We ran PBEsol+D3(BJ) on the (10-10) surface of wurtzite CdTe in P63mc (12.1 Å thick film) and found that its conduction band minimum below the vacuum level is 4.22 eV. Experimentally, CdTe (F-43m) has an electron affinity of 4.28 eV (p-type).

We ran HSE06@PBE on the (001) surface of rock-salt ZnO in Fm-3m (8.7 Å thick film) and found that its conduction band minimum below the vacuum level is 4.27 eV. When ZnO (wurtzite, P63mc) is measured, the electron affinity is 4.35 eV.

We ran RPBE on the (110) surface of 3C-AlN (6.2 Å thick film) and found that its conduction band minimum below the vacuum level is 2.97 eV. As measured, AlN (P63mc) has an electron affinity of 1.9 eV.

We ran LDA on the (11-20) surface of TlYS2 in R-3m (4.0 Å film) and found that its conduction band minimum below the vacuum level is 3.39 eV.

When the (11-20) surface of Al1 Ga1 N1 P1 in P3m1 (5.3 Å thick film) is calculated with LDA, the conduction band minimum below the vacuum level is 4.78 eV.

We ran PBE+D3(BJ) on a nanosheet of Pt1 S2 Se2 Sn1 in P2/m (2-layer-thick film) and found that its conduction band minimum below the vacuum level is 4.67 eV.

We ran LDA on a neutral O vacancy in a sheet of H2CdO2 (35-atom cell) (remark: doubtful) and found that its conduction band minimum below the vacuum level is 1.99 eV.

We ran PBEsol+D3(BJ) on the (010) surface of monoclinic KO3Cl (8.4 Å thick film) and found that its conduction band minimum below the vacuum level is 2.09 eV.

We ran PBE on the (100) surface of Ge3 Si2 Sn1 in I-4m2 (H-terminated 4.0 Å slab) and found that its conduction band minimum below the vacuum level is 3.11 eV.

We ran PBEsol on the (110) surface of TiSiO4 in Imm2 (14.6 Å film) and found that its conduction band minimum below the vacuum level is 5.47 eV.

When a (11-20)-oriented film of Al1 B1 N2 (~7 Å slab cut parallel to the {110} planes of the cubic parent structure) is calculated with HSE03, the conduction band minimum below the vacuum level is 2.47 eV.

We ran rVV10 on a nanosheet of Mn1 P1 S3 in C2/m (2-layer-thick film) (remark: not the ground state) and found that its conduction band minimum below the vacuum level is 5.37 eV.

When a nanosheet of Al1 Cl3 is calculated with PBE, the conduction band minimum below the vacuum level is 2.45 eV.

When a nanosheet of Bi3 S6 Sb1 is calculated with r²SCAN (remark: doubtful), the conduction band minimum below the vacuum level is 5.18 eV.

We ran r²SCAN on the (001) surface of karrooite (MgTi2O5) in Cmcm (5.0 Å film) and found that its conduction band minimum below the vacuum level is 3.04 eV.

We ran PBEsol on the (100) surface of BaCuTeF in P4/nmm (8.6 Å film) and found that its conduction band minimum below the vacuum level is 1.93 eV.

When the (010) surface of Al2 As5 Ga2 In1 in Cm (8.2 Å thick film) is calculated with PBE+D3(BJ), the conduction band minimum below the vacuum level is 3.94 eV.

When the (100) surface of Ga2 N5 Sc3 in C2/m (18.0 Å thick film) is calculated with r²SCAN, the conduction band minimum below the vacuum level is 3.28 eV.

When a nanosheet of Ga1 In2 Se3 in P1 (1-layer) is calculated with r²SCAN+D3(BJ), the conduction band minimum below the vacuum level is 4.00 eV.

We ran PBE on the (11-20) surface of Cd2 Se1 Te1 in P3m1 (9.1 Å thick film) and found that its conduction band minimum below the vacuum level is 4.11 eV.

When a sheet of Ge4NF4Cl in Cm (2 layers) is calculated with rVV10 (remark: doubtful), the conduction band minimum below the vacuum level is 2.48 eV.

When the (10-11) surface of Al2 S3 in R-3c (7.5 Å thick film) is calculated with PBE, the conduction band minimum below the vacuum level is 4.15 eV.

When the (100) surface of Bi1 Sb1 Se3 in Pnma (5.8 Å thick film) is calculated with HSE06, the conduction band minimum below the vacuum level is 4.33 eV.

We ran PBEsol on the (010) surface of Be2 Cd1 Se1 Te3 Zn1 in Cm (8.2 Å thick film) and found that its conduction band minimum below the vacuum level is 3.42 eV.

We ran r²SCAN on the (100) surface of Al3 As3 Ga2 P2 in Imm2 (8.0 Å thick film) and found that its conduction band minimum below the vacuum level is 4.10 eV.

We ran PBEsol+D3(BJ) on the (110) surface of rutile GeO2 in P42/mnm (15.7 Å thick film) and found that its conduction band minimum below the vacuum level is 6.47 eV.

We ran HSE06@PBE on a nanosheet of 2H-WS2 (1-layer) and found that its conduction band minimum below the vacuum level is 3.46 eV. In experiments on WS2 (R3m), the electron affinity is 3.62 eV (film, 1 layer, inverse photoemission with UPS).

We ran PBEsol on the (001) surface of As1 F6 Na1 in Fm-3m (8.1 Å thick film) and found that its conduction band minimum below the vacuum level is 4.56 eV.

We ran PBE on the (001) surface of θ-Al2O3 in C2/m (5.5 Å thick film) and found that its conduction band minimum below the vacuum level is 3.75 eV. Measurements on Al2O3 (phase not stated) find an electron affinity of 1.92 eV.

We ran rev-vdW-DF2 on a nanosheet of Se1 Sn2 Te1 in C2/m (2-layer-thick film) and found that its conduction band minimum below the vacuum level is 3.77 eV.

When the (100) surface of zhangpeishanite (BaFCl) (4.4 Å thick film) is calculated with rev-vdW-DF2, the conduction band minimum below the vacuum level is 2.20 eV.

When the (11-20) surface of In2 P1 Sb1 in R3m (6.6 Å thick film) is calculated with PBEsol, the conduction band minimum below the vacuum level is 4.60 eV.